We ran MACE-MPA-0 (machine-learned potential) on NiO (space group R-3m) (-2.4% biaxial strain in the (11-20) plane) and found that its cell volume per atom is 9 Å³/atom. In the lab, unstrained NiO (Fm-3m) shows a volume of 9.12 Å³/atom (diffraction). When orthorhombic Na2GeS3 (space group Cmc21, No. 36) is calculated with DFT (PBEsol), the cell volume per atom is 25 Å³/atom. When orthorhombic NaKGeAs2 (space group Ima2, No. 46) ((001)-plane biaxial strain: -0.5%) is calculated with PET-OMAD-S+D3(BJ) (machine-learned potential), the cell volume per atom is 26 Å³/atom. We ran PBEsol+U on cubic VLuO3 (space group Pm-3m, No. 221) and found that its cell volume per atom is 10 Å³/atom. When orthorhombic CoFeMn2 (space group Pmm2, No. 25) (-2% uniaxial deformation along [001]) is calculated with MACE-MPA-0 (machine-learned potential), the cell volume per atom is 10 Å³/atom. When monoclinic V3Al3N8 (space group Pm, No. 6) is calculated with SevenNet-l3i5 (machine-learned potential), the cell volume per atom is 12 Å³/atom. When orthorhombic ZnNa2SiO4 (space group C2221, No. 20) is calculated with PBE+D3, the cell volume per atom is 13 Å³/atom. When ZnNa2SiO4 (Pc) is measured, the volume is 12.51 Å³/atom (diffraction). When tetragonal Ga2NiTa (space group I4/mmm, No. 139) is calculated with PET-OMat-S (machine-learned potential) (remark: doubtful: it relaxed to a cell whose proportions differ from the given one's by over 8%), the cell volume per atom is 15 Å³/atom. When orthorhombic InLiS2 (space group Pmmm, No. 47) is calculated with DFT (PBE), the cell volume per atom is 25 Å³/atom. Experimentally, InLiS2 (Pna21) has a volume of 22.43 Å³/atom (diffraction). When wurtzite AlN (space group P63mc, No. 186) is calculated with DFT (PBEsol), the cell volume per atom is 10 Å³/atom. Experimentally, it has a volume of 10.43 Å³/atom (diffraction). When cubic Pt (space group Fm-3m, No. 225) is calculated with revPBE, the cell volume per atom is 16 Å³/atom. In experiments on Pt (Fm-3m), the volume is 15.09 Å³/atom (diffraction). We ran DFT (PBE) on LiCuAg6O4 (space group C2) (-2% biaxial strain in the (010) plane) (remark: doubtful: the cells may differ in a second way, such as a distortion that only some of them made, so their differences needn't come from the stated change) and found that its cell volume per atom is 15 Å³/atom.